## Cu2GaBi in P-6m2, (11-20) face, 4.1 Å film
PBEsol results
E_vac − EF: 4.24 eV

## GaSb, (11-20)-cut slab, about 8 Å thick, with N for the outermost Sb
LDA results
remark: doubtful
E_vac − EF: 4.96 eV

## 3R-MoSSe, two-dimensional (2D) nanosheet, 4 layers
PBE+D3(BJ) results
remark: doubtful
E_vac − EF: 3.59 eV

## γ-P3N5 in Imm2, (100) face, 3.9 Å film
PBEsol results
E_vac − EF: 5.02 eV

## LaTe3 in Cmcm, two-dimensional (2D) nanosheet, 1 layer
PBE+D3(BJ) results
E_vac − EF: 4.97 eV
measured: LaTe3 (Cmcm): work function 4.7 eV (film, 20 nm, (010) face, Kelvin probe force microscopy immediately after exfoliation)

## RuCoAl2 in P4/mmm, (110) face, 4.1 Å film
PBE results
E_vac − EF: 4.71 eV

## Al2Cu, (100) film, about 9 Å thick, with Ir for the outermost Al
PBE results
E_vac − EF: 4.85 eV

## Fe2PCl, Si_P defect in a sheet, 25% Si
PBEsol results
remark: doubtful
E_vac − EF: 5.24 eV

## TaNbAsP in Imm2, (100) surface, 8.4 Å film
r²SCAN results
E_vac − EF: 4.75 eV

## PtAu in R-3m, (11-20) face, 7.0 Å film
PBEsol results
E_vac − EF: 5.10 eV

## Ti2NbCN2 in Immm, (001) face, 4.6 Å film
PBE results
E_vac − EF: 3.05 eV

## ordered NiGe0.5Si0.5 in P2_1/m, (010) face, 6.8 Å film
PBEsol results
E_vac − EF: 4.49 eV